Computed values

1. monoclinic Te2V: vdW-DF-cx density of states N(E) averaged over approximately E_F ± 0.2 eV 0.587 states/eV per atom
2. C15b Cu4MgSn, -2.25% uniaxial strain along [001], other dimensions held: PBEsol density of states N(E) averaged over approximately E_F ± 0.2 eV 0.147 states/eV per atom, strain-induced change in total energy 4.694 meV atom⁻¹, axial stress under uniaxial loading (tensile positive) -4.536 GPa
3. ScTiCo2 in P4/mmm: LDA (VWN) density of states N(E) averaged over approximately E_F ± 0.2 eV 0.983 states/eV per atom, average Fermi velocity 2.647 10⁵ m/s, maximum site-projected spin moment 0.001 μB
4. AgCaCl6 in No. 166, on the lattice of BaAgCl6: PBEsol density of states N(E) averaged over approximately E_F ± 0.2 eV 0.263 states/eV per atom
5. Sn2Ta in No. 180: r²SCAN density of states N(E) averaged over approximately E_F ± 0.2 eV 0.478 states/eV per atom, polycrystalline shear modulus in the Voigt-Reuss-Hill approximation 76.34 GPa, VRH Young's modulus 191.0 GPa, ΔE relative to Fddd 123.1 meV atom⁻¹, Hill-averaged Poisson ratio 0.251, aggregate compressional wave velocity V_P 4.513 km s⁻¹
6. AgAu6Nb in No. 12, -3.6% uniaxial strain along [001], other dimensions held: r²SCAN-L density of states N(E) averaged over approximately E_F ± 0.2 eV 0.456 states/eV per atom
7. Zn2Hg3S2Te3 in Imm2, at 6 GPa: PBEsol density of states N(E) averaged over approximately E_F ± 0.2 eV 0.352 states/eV per atom
8. FeCo7 in P4/mmm: r²SCAN density of states N(E) averaged over approximately E_F ± 0.2 eV 0.572 states/eV per atom, near-E_F spin polarization -56.39 %, maximum site-projected spin moment 2.886 μB, ΔE relative to Fm-3m 2.19 meV atom⁻¹
9. half-Heusler MnPtSn in No. 216: HSE03 density of states N(E) averaged over approximately E_F ± 0.2 eV 0.463 states/eV per atom, near-E_F spin polarization -20.96 %, maximum site-projected spin moment 4.330 μB [experimental value: ordered moment = 3.52 μB (cubic half-Heusler, for Mn, 2 K, powder neutron diffraction)]
10. Re2SSeTe2 in No. 160: rVV10 density of states N(E) averaged over approximately E_F ± 0.2 eV 0.926 states/eV per atom
11. In2Sn2O5 in P-3m1, on the lattice of In2Zn2O5: TM density of states N(E) averaged over approximately E_F ± 0.2 eV 0.127 states/eV per atom
12. Ni2S in No. 63: vdW-DF-cx density of states N(E) averaged over approximately E_F ± 0.2 eV 1.022 states/eV per atom
13. GeRh4TiZn2 in No. 123, +2% biaxial strain in the (001) plane, other dimensions held: HSE06 density of states N(E) averaged over approximately E_F ± 0.2 eV 0.234 states/eV per atom, strain-induced change in total energy 15.34 meV atom⁻¹, mean biaxial stress (tension positive) 8.590 GPa
14. Al3Cr4Hf in No. 123: PBEsol density of states N(E) averaged over approximately E_F ± 0.2 eV 0.628 states/eV per atom, near-E_F spin polarization -23.59 %, polycrystalline shear modulus in the Voigt-Reuss-Hill approximation 87.56 GPa, VRH Young's modulus 216.1 GPa, c11 216.2 GPa, c12 100.3 GPa
15. ZrHf4Co in P4/mmm: HSE06 density of states N(E) averaged over approximately E_F ± 0.2 eV 0.771 states/eV per atom
16. C2Pb2Ta3Ti in No. 156: r²SCAN+SOC density of states N(E) averaged over approximately E_F ± 0.2 eV 0.440 states/eV per atom
17. Mn2Ni4PdPt in No. 47, +2.25% biaxial strain in the (001) plane, other dimensions held: HSE06 density of states N(E) averaged over approximately E_F ± 0.2 eV 0.267 states/eV per atom, near-E_F spin polarization -25.95 %, maximum site-projected spin moment 4.319 μB, strain-induced change in total energy 9.059 meV atom⁻¹, mean biaxial stress (tension positive) 4.193 GPa
18. CaCdMg4Cu4 in P-1: PBEsol density of states N(E) averaged over approximately E_F ± 0.2 eV 0.430 states/eV per atom
19. Co6N in No. 162, spins ferromagnetic: PBEsol+SOC density of states N(E) averaged over approximately E_F ± 0.2 eV 1.210 states/eV per atom, maximum site-projected spin moment 1.341 μB, magnitude of the largest atomic orbital magnetic moment 0.050 μB
20. NbMoTe4, sheet: rSCAN density of states N(E) averaged over approximately E_F ± 0.2 eV 0.387 states/eV per atom
21. SrPtNi4 in P-6m2: PBEsol density of states N(E) averaged over approximately E_F ± 0.2 eV 1.300 states/eV per atom, near-E_F spin polarization -30.99 %, maximum site-projected spin moment 0.370 μB
22. Ge2MoSi4W2 in No. 42, +1.5% shear strain between [001] and [100]: LDA density of states N(E) averaged over approximately E_F ± 0.2 eV 0.128 states/eV per atom
23. BaO6Rh2Sr in No. 156: r²SCAN density of states N(E) averaged over approximately E_F ± 0.2 eV 0.569 states/eV per atom
24. Te4TiZr in No. 10, -1.2% biaxial strain in the (100) plane: HSE06+D3(BJ) (remark: doubtful: the average over energy may be far from the value at the Fermi level itself, and can even change the other way) density of states N(E) averaged over approximately E_F ± 0.2 eV 0.208 states/eV per atom